Calculated properties

When MgAl2Se4 in I-42m, No. 121 is calculated with PET-MAD-S 1.6 (machine-learned potential), the volume is 25.2 Å^3/atom. We ran r2SCAN+rVV10 on WMo2Se2Te4 in P-6m2, No. 187 and found that its volume is 24.7 Å^3/atom. When LaLuInF7 in Amm2, No. 38 is calculated with DFT-r2SCAN, the lowest optical phonon frequency at Γ (imaginary shown as negative) is -65.52 cm^-1, the mean high-frequency relative permittivity is 2.540 and the polarization-averaged long-wavelength refractive index is 1.594. We ran DFT-PBEsol on ZrTiPbO2 in Cmcm and found that its density of states within about 0.2 eV of the Fermi energy is 0.645 states/eV per atom, its DOS spin polarization near EF is 31.57 % and its maximum atom-resolved spin moment is 0.433 Bohr magnetons. We ran DFT-r2SCAN on rhombohedral double perovskite Ba2BiSbO6 (ε_biax = -1% in the (0001) plane) (remark: without LO-TO splitting) and found that its highest Γ-point phonon frequency is 698 cm^-1. When HfO2 (P21/c) is measured, the volume is 11.53 Å³/atom (diffraction). When cotunnite hafnium(IV) oxide in Pnma, No. 62 is calculated with HISS, the volume is 9.8 Å^3/atom. When RbNa2H3 in Immm, No. 71 (uniaxially strained by +1.5% along [001]) is calculated with DFT (LDA), the lowest optical phonon frequency at Γ (imaginary shown as negative) is 79.86 cm^-1. We ran RS-DDH on Lu4S3O4 in Amm2, No. 38 and found that its calculated minimum vertical band gap is 3.098 eV. When HgZnTe2 in I-42d, No. 122 (at 3 GPa) is calculated with DFT-HSE06, the volume is 30.1 Å^3/atom. We ran DFT-r2SCAN on SnPbCl4 in P-1, No. 2 and found that its cell parameter a is 7.106 Å, its unit-cell edge length b is 7.136 Å, its length of lattice vector c is 7.903 Å, its ρ is 4.318 g/cc, its average nearest-neighbor distance ⟨dNN⟩ is 2.706 Å and its minimum distance from Cl to its nearest neighbors is 2.655 Å. We ran DFT-HSE06 on L10 VPt (ε_biax = +1% in the (001) plane) and found that its calculated energy band gap is 0.00 eV. When Mg2NiO3 in Immm (-1.5% uniaxial strain along [100], other dimensions held) is calculated with PBEsol+U, the maximum atom-resolved spin moment is 1.747 Bohr magnetons, the E_strain is 2.441 meV per atom and the uniaxial normal stress (compression negative) is -5.476 GPa. When EuY2O4I in P4/mmm (on the lattice of EuSb2O4I) is calculated with DFT-PBEsol (remark: without LO-TO splitting), the highest Γ-point phonon frequency is 550 cm^-1. When rubidium bisulfide in P21/m, No. 11 (+1.5% biaxial (010) strain at constant perpendicular cell length) is calculated with RS-DDH, the calculated energy band gap is 5.79 eV. We ran r2SCAN+rVV10 on SrCa5Ge2O2 in I4/mmm, No. 139 and found that its ΔEf is -1.74 eV per atom. When NbTi3Sb2P2 in P3m1, No. 156 is calculated with PET-OMat-S (machine-learned potential), the volume is 18.4 Å^3/atom. When Hf2SnSSe5 in Cm, No. 8 (uniaxially strained by +3% along [010]) is calculated with rVV10 (remark: without LO-TO splitting), the highest Γ-point phonon frequency is 273 cm^-1. When Li2CaThTe4 in P2/m, No. 10 is calculated with CAM-B3LYP, the volume is 31.1 Å^3/atom. When Sn6Si3Ge in R3m is calculated with DFT-HSE06, the ΔEf is 0.12 eV per atom. When PbGe2Te3 in Cm (+2% biaxial strain in the (001) plane) is calculated with DD-r2SCANH, the calculated minimum vertical band gap is 1.205 eV. When TaNi2Si2 in I4/mmm, No. 139 is calculated with vdW-DF2, the density of states within about 0.2 eV of the Fermi energy is 0.497 states/eV per atom. When Sr3SSe2 in Immm, No. 71 is calculated with DFT-r2SCAN, the ρ is 4.211 g/cc, the average nearest-neighbor distance ⟨dNN⟩ is 3.074 Å, the cell parameter a is 4.378 Å, the unit-cell edge length b is 6.203 Å, the length of lattice vector c is 13.15 Å and the mean bond length between the Sr site and its 6 nearest neighbours is 3.099 Å. When SrLiSF in P4/nmm, No. 129 is calculated with DFT-PBEsol, the ΔEf is -2.55 eV per atom. We ran DFT-r2SCAN on SrCu2SiS4 in I-42m, No. 121 (remark: doubtful) and found that its average electron effective mass is 0.51 mₑ.